Computed values

Crystal & Symmetry & Case & Theory & Remark & Result & measured \\
\hline
Fe2 Rh1 Ta1 & #139 & fixed CrFe2Rh cell & PBEsol & - & mean distance to the nearest neighbour 2.550 Å; mean distance from the Ta site to its 12 nearest neighbours 2.556 Å & - \\
TiRh3 & Pm-3m & +3% uniaxial strain along [111] & BLYP & - & volume 15.2 Å³/atom & unstrained TiRh3 (Pm-3m): volume 13.96 Å³/atom (diffraction) \\
Au2 Cs3 I1 & #71 & ε_[001] = -3%, uniaxial & PBEsol & - & lowest optical phonon at the zone centre (negative if imaginary) 24.48 cm⁻¹ & - \\
Pt5 Rh1 & #12 & - & r²SCAN & - & lattice constant a 12.08 Å; lattice constant b 2.770 Å; lattice constant c 5.541 Å; density 19.85 g/cm³; mean distance to the nearest neighbour 2.745 Å; β of the conventional cell 103.3 ° & - \\
Al1 Hf1 Pd2 & #139 & - & LDA & - & density of states within about 0.4 eV of the Fermi level 0.544 states/eV per atom & - \\
Br2 Cl4 Cs2 Se1 & #139 & (001) biaxial strain, ε = +3% & PBEsol & - & calculated smallest direct gap 2.437 eV & - \\
NiInGe & F-43m & - & PBEsol & - & phonon-limited resistivity at 300 K 9.2 μΩ cm & - \\
Mn2 S3 Sn2 Te1 & #6 & - & r²SCAN & doubtful & mean electron mass 0.73 m_e & - \\
Zr3PtSe8 & P-3m1 & at 1.5 GPa & r2SCAN+D3(BJ) & - & volume 23.4 Å³/atom & - \\
Sr2AgAs & R-3m & - & LAK & - & mean electron mass 0.30 m_e & - \\
Al1 Fe1 La2 O6 & #87 & (001) biaxial strain, ε = -1.5% & PBEsol+U & not the ground state & largest spin moment on one atom 4.258 μB & - \\
Se2 Sn1 Zn1 & #186 & - & rVV10 & - & volume 28.8 Å³/atom & - \\